DFT results

When Al2SeS (P-6m2) (-2.25% biaxial strain in the (0001) plane) is calculated with PET-OMAD-S+D3(BJ) (machine-learned potential), the strain energy is 8.630 meV atom⁻¹ and the mean in-plane stress σ∥ (positive = tensile) is -2.959 GPa. When the Li-Pt-Pd compound Li₂Pt₇Pd₇ (No. 5) (+1% isotropic strain within the (001) plane) is calculated with PET-OMat-S (machine-learned potential), the mean atomic volume is 15.2 Å^3/atom. We ran PW91 on barium titanium niobium oxide (Ba₂TiNbO₆) (No. 123) (remark: doubtful: the k-mesh, or the interpolation on it, may be too coarse) and found that its DOS within ~0.2 eV of EF is 0.202 states/eV per atom. When sulfur (No. 152) is calculated with LDA, the mean atomic volume is 20.8 Å^3/atom. In experiments on S (Fddd), the volume is 25.76 Å³/atom (298 K, diffraction). When the Mn-Fe-Ni compound MnFe₃Ni₄ (No. 10) (-1.5% isotropic strain within the (001) plane) is calculated with PBEsol, the longest Mn bond length in the first coordination shell is 2.485 Å and the strain perpendicular to the (001) plane is 0.603 %. We ran PBE on MnFePtNi (Pmmm) (+1.6% uniaxial strain along [100]) and found that its calculated energy band gap is 0.00 eV. When ZrSiSe (P4/nmm) is calculated with MACE-MPA-0+D3(BJ) (machine-learned potential), the G_VRH is 99.65 GPa, the E_Hill is 238.0 GPa, the C11 is 280.3 GPa, the C12 is 94.68 GPa, the C13 is 65.99 GPa and the C33 is 185.6 GPa. We ran GFN1-xTB (tight binding) on SiC (Pmm2) (+2.4% biaxial strain in the (010) plane) and found that its DOS within ~0.2 eV of EF is 0.202 states/eV per atom, its strain energy is 12.38 meV atom⁻¹ and its mean in-plane stress σ∥ (positive = tensile) is 6.903 GPa.